Computed values

Calculations on CoMnNiPd (Pmmm, no. 47) with PW91 yield an electronic density of states near the Fermi level (within about 0.2 eV) of 1.082 states/eV per atom, an avg. Fermi velocity vF of 2.772 10⁵ m/s, a spin polarization ratio near the Fermi energy of -34.50 % and a largest on-site spin moment of 3.401 Bohr magnetons. Calculations on AlAs₃In₂ (P3m1, no. 156) with r2SCAN yield a formation energy from the elements of -0.45 eV atom⁻¹. With PBE, we obtain for AlNi (R-3m, no. 166) an electronic density of states near the Fermi level (within about 0.2 eV) of 0.407 states/eV per atom, an avg. Fermi velocity vF of 6.291 10⁵ m/s and a relative energy E_rel (reference: Amm2 structure) of 47.60 meV atom⁻¹. With PET-OMAD-S (machine-learned potential), we obtain for a two-dimensional crystal of C (uniaxial ΔL/L0 = -1% along the in-plane direction orthogonal to a shortest lattice vector) an E_strained − E_unstrained of 2.753 meV atom⁻¹ and a uniaxial stress (tension positive) of -3.380 N/m. With SevenNet-0 (machine-learned potential), we obtain for YTiCoNi (Pmc21) (remark: without LO-TO splitting) a highest Γ-point phonon frequency of 236 1/cm. Calculations on GeSi3 (C2) (-3% biaxial strain in the (001) plane) with MACE-MPA-0 (machine-learned potential) (remark: without LO-TO splitting) yield a highest Γ-point phonon frequency of 443 1/cm. In experiments on Si0.75Ge0.25 (diamond-type random alloy, Fd-3m), the highest zone-centre phonon is 502 cm⁻¹ (film, 300 K, Raman scattering). Calculations on ordered Ba₀.₅Ca₀.₅NbO₃ (P4/mmm, no. 123) with PBE (remark: without LO-TO splitting) yield a highest Γ-point phonon frequency of 651 1/cm. With PBE, we obtain for AlN an average high-frequency dielectric constant of 4.522. When AlN (P63mc) is measured, the electronic permittivity is 4.6. Calculations on B₃PSb₂ (I-4m2, no. 119) with PBEsol yield a density ρ of 5.463 g/cm³, a mean nearest-neighbour distance of 2.131 angstrom, an a-axis lattice constant of 3.520 angstrom, a c-axis length of 15.06 angstrom and a mean bond length between the B site and its 4 nearest neighbours of 2.165 angstrom. Calculations on Ag5CuIn2 (Pmm2) with PET-MAD-S 1.6 (machine-learned potential) yield a lowest optical-branch frequency at the BZ center (negative for an imaginary mode) of 64.39 1/cm. Calculations on AuPdSn₈ (C222, no. 21) with r2SCAN yield an electronic density of states near the Fermi level (within about 0.2 eV) of 0.323 states/eV per atom. Calculations on ordered In₀.₅Ga₀.₅As₀.₅Sb₀.₅ (Ima2, no. 46) with PET-OMAD-S (machine-learned potential) yield an energy relative to the ordered Pmm2 structure of 2.391 meV atom⁻¹. With HSE03, we obtain for BaFSbZn (P4/nmm, no. 129) (at the lattice parameters of BaZnAsF) a theoretical minimum direct energy gap of 0.190 eV. With r2SCAN, we obtain for ordered Zr₀.₅Hf₀.₅MoSi₂ (Pmm2, no. 25) an atomic volume of 16.4 Å³/atom. Calculations on α-F₂HK (+0.75% axial strain in the [110] direction) with LDA yield an atomic volume of 12.3 Å³/atom. Measurements on unstrained F2HK (I4/mcm) find a volume of 13.68 Å³/atom (diffraction). Calculations on AlAs₃Sc₂ (P-6m2, no. 187) with PW91 yield an electronic density of states near the Fermi level (within about 0.2 eV) of 0.195 states/eV per atom. With PET-OMAD-S (machine-learned potential), we obtain for Ruddlesden-Popper Ba₂O₄Pb (+1.8% shear, axes [001] and [110]) a lowest optical-branch frequency at the BZ center (negative for an imaginary mode) of 60.24 1/cm. With optB86b-vdW, we obtain for ordered Ba₀.₅Sr₀.₅TiO₃ (I4mm, no. 107) (remark: doubtful) a directionally averaged hole effective mass (harmonic mean) of 1.230 m_0. Calculations on O₄SiZr (P-42₁m, no. 113) (under 2.5 GPa) with PBE yield a directionally averaged hole effective mass (harmonic mean) of 2.224 m_0. Calculations on Ge₂MgSc (Amm2, no. 38) (ε_biax = +0.8% in the (001) plane) with PBEsol yield an electronic density of states near the Fermi level (within about 0.2 eV) of 0.462 states/eV per atom, an avg. Fermi velocity vF of 4.258 10⁵ m/s, an E_strained − E_unstrained of 1.248 meV atom⁻¹ and a mean biaxial stress (tension positive) of 1.414 GPa. Calculations on orthorhombic tridymite (O₂Si) (C222₁, no. 20) (ε_biax = -1% in the (001) plane) with PBEsol (remark: doubtful) yield a directionally averaged hole effective mass (harmonic mean) of 2.422 m_0. Calculations on AsBrNi₂ (P-4m2, no. 115) (+1.2% axial strain in the [100] direction) with AM05+U yield an atomic volume of 17.7 Å³/atom. With PBE, we obtain for westerveldite (AsFe) (ε_biax = +1.5% in the (100) plane) (remark: doubtful) an electronic density of states near the Fermi level (within about 0.2 eV) of 0.355 states/eV per atom. Calculations on ordered CaZr₀.₅Ti₀.₅O₃ (P4/mmm, no. 123) with PBEsol (remark: doubtful) yield an average electron effective mass of 0.65 m_0. With PBE, we obtain for Ta3W2Pt5 (P4/mmm) (-1.5% biaxial strain in the (001) plane) an electronic density of states near the Fermi level (within about 0.2 eV) of 0.688 states/eV per atom, an E_strained − E_unstrained of 10.41 meV atom⁻¹ and a mean biaxial stress (tension positive) of -7.130 GPa. Calculations on YTaO4 (P21) (+1.6% biaxial strain in the (001) plane) with HSE06@PBE yield a theoretical VBM–CBM gap of 4.94 eV. When unstrained YTaO4 (phase not stated) is measured, the optical gap is 5.0 eV (luminescence excitation spectrum). Calculations on GeSi6C7 (R3m) (+1% uniaxial strain along [11-20], other dimensions held) with PBE yield a mean nearest-neighbour distance of 1.904 angstrom, a distance from carbon to the closest atom in its first coordination shell of 1.885 angstrom and a longest center-to-vertex distance in the C coordination polyhedron of 2.006 angstrom. Calculations on wurtzite BP (ε_biax = +0.5% in the (0001) plane) with PBE (remark: without LO-TO splitting) yield a highest Γ-point phonon frequency of 788 1/cm. Experiment gives unstrained BP (zinc blende, F-43m) a highest zone-centre phonon of 794 cm⁻¹ (300 K, Raman scattering). Calculations on MnSe₃Sn (R3, no. 146) (+2% axial strain in the [0001] direction) with PBE yield an a-axis lattice constant of 6.753 angstrom, a c-axis length of 19.08 angstrom, a density ρ of 5.428 g/cm³, a mean nearest-neighbour distance of 2.591 angstrom, a distance from tin to the closest atom in its first coordination shell of 2.804 angstrom and a longest center-to-vertex distance in the Sn coordination polyhedron of 2.866 angstrom. Calculations on ordered Hf₀.₂₅Ti₀.₇₅Si (Pmn2₁, no. 31) (ε_biax = -1% in the (001) plane) with PW91 yield an E_strained − E_unstrained of 3.164 meV atom⁻¹ and a mean biaxial stress (tension positive) of -3.251 GPa. Calculations on hexagonal O₃Pr₂ (-3% axial strain in the [1-100] direction) with SevenNet-l3i5 (machine-learned potential) yield an atomic volume of 16.1 Å³/atom. As measured, unstrained O3Pr2 (P321) has a volume of 15.40 Å³/atom (diffraction). Calculations on Au with PBE+D3(BJ) yield an elastic constant C44 of 37.76 GPa, a VRH Poisson's ratio of 0.427, a longitudinal wave speed cL in a polycrystal of 3.229 km/s, an isotropic aggregate VS of 1.153 km/s and a Debye temperature derived from elastic moduli of 151.1 K. In the lab, Au (Fm-3m) shows a C44 of 42 GPa (cubic, single crystal, 296.5 K), a Poisson's ratio of 0.44 (annealed), a longitudinal speed of sound of 3240 m/s, or 3.24 km/s (293 K, hard-drawn), a transverse speed of sound of 1200 m/s (293 K, hard drawn) and a Debye temperature of 165 K (fcc).